DFT results

We ran DFT-r2SCAN on Ba2ZnRhO6 (Fm-3m) and found that its volume is 13.1 Å³/atom.
We ran DFT-r2SCAN on intermetallic Sc2ZrZn5 (Amm2, orthorhombic) and found that its volume is 17.3 Å³/atom.
We ran DFT-r2SCAN on IrPTe (P2_1/c, monoclinic) and found that its volume is 19.3 Å³/atom.
We ran r2SCAN+rVV10 on thallium magnesium bromide (Tl4MgBr6) (P4/mnc, tetragonal) and found that its volume is 30.8 Å³/atom.
When intermetallic CeZn2Al2 (I4/mmm, tetragonal) is calculated with DFT-r2SCAN, the volume is 19.2 Å³/atom.
We ran DFT-r2SCAN on zirconium nickel aluminum germanide (Zr3NiAl3Ge2) (P-62m, hexagonal) and found that its volume is 16.9 Å³/atom.
We ran DFT-r2SCAN on mercury zinc sulfide (HgZnS2) (I-42d, tetragonal) and found that its volume is 22.5 Å³/atom.
We ran r2SCAN+U on sodium indium uranium iodide (NaIn2UI6) (R3, rhombohedral) and found that its volume is 45.1 Å³/atom.
When intermetallic Mn2TaGa (Fm-3m, cubic) is calculated with DFT-r2SCAN, the volume is 14.6 Å³/atom.
When intermetallic Sc2Ga3Al3 (Pmmm, orthorhombic) is calculated with DFT-r2SCAN, the volume is 16.8 Å³/atom.
When CsSrAsBr6 (P312, trigonal) is calculated with r2SCAN+rVV10, the volume is 40.8 Å³/atom.
When Rb4SnS4 (P-43n) is calculated with r2SCAN+rVV10, the volume is 33.6 Å³/atom. In the lab, it shows a volume of 33.81 Å³/atom (294 K, diffraction).
We ran r2SCAN+U on Zn2NiSbO6 (P2_1/m, monoclinic) and found that its volume is 10.2 Å³/atom.
When Nb2FeCoIr2Zn2 (P-4m2, tetragonal) is calculated with DFT-r2SCAN, the volume is 14.3 Å³/atom.
When sodium lanthanum uranium sulfide (Na3LaU2S6) (C2/m, monoclinic) is calculated with DFT-r2SCAN, the volume is 24.6 Å³/atom.
We ran DFT-r2SCAN on barium zinc fluoride (Ba4Zn6F19) (I23, cubic) and found that its volume is 14.6 Å³/atom.
When intermetallic ZrPd6Cu (P4/mmm, tetragonal) is calculated with DFT-r2SCAN, the volume is 15.1 Å³/atom.
We ran r2SCAN+U+rVV10 on cesium sodium chromium bromide (Cs3NaCr2Br9) (P-3m1, trigonal) and found that its volume is 30.8 Å³/atom.
We ran DFT-r2SCAN on intermetallic Hf2PdGa (Amm2, orthorhombic) and found that its volume is 18.4 Å³/atom.
When strontium palladium antimonide (Sr3Pd4Sb4) (Immm, orthorhombic) is calculated with r2SCAN+rVV10, the volume is 25.2 Å³/atom.
When rubidium silver molybdenum chloride (RbAgMoCl6) (P312, trigonal) is calculated with r2SCAN+U+rVV10, the volume is 30.2 Å³/atom.
We ran DFT-r2SCAN on intermetallic Sc5CoNi2In2 (P4/mbm, tetragonal) and found that its volume is 18.7 Å³/atom.
When LiAgSb2Se4 (P2/m, monoclinic) is calculated with DFT-r2SCAN, the volume is 23.6 Å³/atom.
We ran DFT-r2SCAN on intermetallic V2MoAu (P4/nmm, tetragonal) and found that its volume is 14.9 Å³/atom.
When CaPd2Ge (Pnma) is calculated with DFT-r2SCAN, the volume is 18.4 Å³/atom.
We ran DFT-r2SCAN on Ti3Al5 (Pmmm) and found that its volume is 15.8 Å³/atom.
When C15H12O4 (P2_1, monoclinic) is calculated with r2SCAN+rVV10, the volume is 9.1 Å³/atom.
We ran r2SCAN+rVV10 on KGdSiSe4 (P2_1, monoclinic) and found that its volume is 27.6 Å³/atom.
We ran r2SCAN+rVV10 on potassium mercury uranium chloride (KHgUCl6) (P-31c, trigonal) and found that its volume is 34.6 Å³/atom.
We ran DFT-r2SCAN on La3Ir2Si2 (Cmcm) and found that its volume is 22.4 Å³/atom.
When Li2MgNpS4 (P2/m) is calculated with DFT-r2SCAN, the volume is 19.3 Å³/atom.
When Y3AgZn3 (C2/m) is calculated with DFT-r2SCAN, the volume is 22.6 Å³/atom.